First-principles data

intermetallic CoNi7 in P-6m2, no. 187 by DFT-LDA (remark: without LO-TO splitting) → top zone-centre optical mode 318 1/cm
Y3SiN in Cmcm, no. 63 by PET-OMat-S (machine-learned potential) → Voigt–Reuss–Hill shear modulus 44.92 GPa, VRH Young's modulus 113.7 GPa, Poisson's ratio from the Hill-averaged bulk and shear moduli 0.265, aggregate compressional wave velocity VP 5.361 km/s, polycrystalline transverse sound velocity 3.030 km/s, Debye temperature (elastic) 363.9 K
AlBNP in C2/m, no. 12 by rev-vdW-DF2 → V/N 13 Å3/atom
MgZn3W4O16 in C2 by r2SCAN meta-GGA → lattice constant a 9.366 Å, b lattice parameter 11.43 Å, cell parameter along the c axis 6.770 Å, mass per unit volume 7.614 g/cm^3, average nearest-neighbor distance 1.878 Å, lattice parameter β (conventional cell) 133.2 degrees
C40 VSi2 in P6222, +1% uniaxial strain along [0001] by r2SCAN meta-GGA → V/N 13 Å3/atom [lab value: unstrained VSi2 (P6422): volume = 12.82 Å³/atom (diffraction)]
BaSnZrTiO6 in P4mm, no. 99, biaxially strained by -2.25% in the (001) plane by DFT (PBEsol) → hole effective mass (harmonic mean over directions) 0.681 m_0, strain-induced change in total energy 6.279 meV atom⁻¹, mean biaxial stress (tension positive) -3.335 GPa
intermetallic Ti2NbCo6Ni3 in R3m, no. 160, biaxially strained by +0.5% in the (11-20) plane by r2SCAN meta-GGA → V/N 11 Å3/atom
PtCo3Al4 in P4/mmm by vdW-DF3-opt1 → V/N 12 Å3/atom
3C-SiC in F-43m, -1% biaxial strain in the (111) plane by DFT (PBEsol) → theoretical energy gap 1.2 eV [lab value: unstrained SiC (β, sphalerite, F-43m): band gap = 2.3 eV (298 K)]
lead hafnium sulfide PbHfS3 in R-3, no. 148, sheared by +0.75% between the [11-20] and [0001] axes by r2SCAN meta-GGA → strain-induced change in total energy 0.093 meV atom⁻¹, shearing stress 0.161 GPa
Si2C3 in R3m, no. 160 by GFN1-xTB (tight binding) (remark: doubtful: it relaxed to a cell whose proportions differ from the given one's by over 8%) → theoretical energy gap 0.0 eV
CCl3F3Si in C2/m, no. 12 by HSE06+D3 → theoretical energy gap 7.9 eV
beta-V2O5 by MACE-MPA-0+D3(BJ) (machine-learned potential) → V/N 12 Å3/atom [lab value: V2O5 (Pmmn): volume = 12.80 Å³/atom (292 K, diffraction)]
palladium selenide Pd2Se3 in R-3m, no. 166 by r2SCAN+rVV10 → electronic DOS in a window of about ±0.2 eV centered on the Fermi energy 0.521 states/eV per atom
In2Ga2PSb3 in R-3m by HSE12s → theoretical energy gap 0.0 eV
Mn2Ga5 in P4/mbm, -1.5% biaxial strain in the (001) plane by r2SCAN meta-GGA → V/N 15 Å3/atom [lab value: unstrained Mn2Ga5 (P4/mbm): volume = 15.19 Å³/atom (293 K, diffraction)]